PBE run on trigonal TaW₂Mo₂C₅ in P3m1, Mn_W center (site 1 of 2), Mn doping level: 25% finished: electronic DOS in a window of about ±0.4 eV centered on the Fermi energy = 0.350 states/eV per atom
PET-OMat-S+D3(BJ) (machine-learned potential) run on tetragonal SnGe₃S₈ in I4̄2m finished: incompressibility = 35 GPa
PBEsol run on tetragonal Sr₂TiTaO₆ in I4/m, Zr_Ta center, substituted fraction x = 1/4 finished: electronic DOS in a window of about ±0.4 eV centered on the Fermi energy = 0.192 states/eV per atom
PET-OMat-S (machine-learned potential) run on orthorhombic Mn₂Fe₃ in Immm finished: mean atomic volume = 11.2 Å³/atom
PBE+D3(BJ) run on orthorhombic Mn₄Se₃Te in Amm2 finished: mean atomic volume = 18.9 Å³/atom
r2SCAN run on rhombohedral potassium metaantimonate (KSbO₃) in R3̄, (112̄0)-oriented surface, thickness t = 11.0 Å (remark: doubtful: it includes the strain energy of another functional's geometry) finished: surface energy = 0.74 J/m2
WC run on zinc-blende gallium phosphide, (110)-oriented surface, thickness t = 7.8 Å finished: E_vac − E_VBM = 5.38 eV; vs observed: ionisation energy 6.01 eV ((110) face)
PBEsol run on rhombohedral Ga₃Al₂NP₄ in R3m, (112̄0)-oriented surface, thickness t = 3.7 Å finished: ⟨dNN⟩ = 2.152 Å, film thickness (nucleus to nucleus) = 2.568 Å, shortest interatomic contact = 1.811 Å
HSE06 run on orthorhombic aluminum oxide (Al₂O₃) in Pbcn, (100)-oriented surface, thickness t = 3.5 Å finished: computed minimum direct band gap = 4.671 eV; vs observed: bulk Al2O3 (α (corundum), R-3c): band gap 9.0 eV (approximate value)
MACE-MPA-0 (machine-learned potential) run on orthorhombic CoNi₂Cu₃ in Pmmm, (110)-oriented surface, thickness t = 8.2 Å finished: surface energy = 1.65 J/m2
PBEsol run on rutile germania finished: mean atomic volume = 9.4 Å³/atom; vs observed: volume 9.23 Å³/atom (diffraction)
PBEsol run on trigonal In₂AlAs₂Sb in P3m1, (112̄0)-oriented surface, thickness t = 4.3 Å finished: EA = 3.70 eV
HSE06@PBE run on InP, (110) film, about 8 Å thick, with N for the outermost P (remark: doubtful: the k-points may have missed a band edge, or a crossing of bands) finished: E_vac − E_VBM = 5.43 eV
r2SCAN+rVV10 run on trigonal SiSSe in P3m1, atomically thin sheet, 2L finished: computed minimum direct band gap = 1.562 eV
PBEsol run on Ag2As2S3Se3 in Cm finished: mean bond length at the Se site for 2-fold coordination = 2.496 Å
TPSS run on titanium dioxide (TiO₂), (001)-oriented film, ≈9 Å thick, O → S substitution at the outermost O sites finished: EA = 5.17 eV
PET-OMAD-S+D3(BJ) (machine-learned potential) run on AgAlSSe in Cc, (010) surface, 12.2 Å film finished: surface energy = 0.68 J/m2
LDA run on IrRhPd2 in C2/m, (010) surface, 6.8 Å film finished: electronic DOS in a window of about ±0.2 eV centered on the Fermi energy = 1.826 states/eV per atom
PBE run on tetragonal HfNbC₂ in P4/mmm, (110)-oriented surface, thickness t = 4.6 Å finished: electronic DOS in a window of about ±0.2 eV centered on the Fermi energy = 0.324 states/eV per atom
PBE run on BAlIn2Sb2As2 in Amm2 finished: electronic DOS in a window of about ±0.4 eV centered on the Fermi energy = 0.104 states/eV per atom
BLYP run on Si2CGe in R3m, (11-20) surface, 10.1 Å film finished: work function = 4.16 eV
PBE+D3 run on w-boron nitride, Si_B center, substituted fraction x = 1/18 (remark: doubtful) finished: total magnetization of the cell = 0.185 μB, largest on-site spin moment = 0.014 μB
optB88-vdW run on ZrO2 in P42/nmc (remark: doubtful) finished: directionally averaged hole effective mass (harmonic mean) = 1.470 mₑ
PBEsol run on BaSrRuO4 in I4mm, (100) surface, 7.8 Å film finished: surface energy = 1.03 J/m2
PET-MAD-S 1.6 (machine-learned potential) run on orthorhombic Zn₃PbSn₂As₃P₃ in Pmm2 finished: ΔE_mix vs. P4̄m2 Zn₃PbSn₂P₆ and P4̄m2 Zn₃PbSn₂As₆ = 3.264 meV per atom
PBEsol run on In3GaPSb2As in Pmm2 finished: mean atomic volume = 29.1 Å³/atom
PBE run on cubic scandium nitride, (001)-oriented surface, thickness t = 17.9 Å (remark: doubtful: it includes the strain energy of another functional's geometry) finished: surface energy = 1.14 J/m2
HSE06@PBE run on trigonal CdBrI in P3m1, atomically thin sheet, 2L finished: computed E_gap = 3.07 eV
PBEsol run on orthorhombic NbV₂Si₆ in C222, (001)-oriented surface, thickness t = 19.2 Å finished: electronic DOS in a window of about ±0.2 eV centered on the Fermi energy = 0.598 states/eV per atom
PBE run on orthorhombic TaNbO₅ in Pmc2₁, N_O center (site 1 of 5), N doping level: 10% finished: computed max. energy gap near EF = 1.223 eV, computed gap between the highest occupied and lowest unoccupied levels = 0.430 eV
MACE-MPA-0 (machine-learned potential) run on rhombohedral NaLiTaNbO₆ in R3 finished: mean atomic volume = 11.8 Å³/atom
rVV10 run on PdSe2 in Pbca, neutral Se-on-Pd antisite, 24-atom cell finished: electronic DOS in a window of about ±0.4 eV centered on the Fermi energy = 0.567 states/eV per atom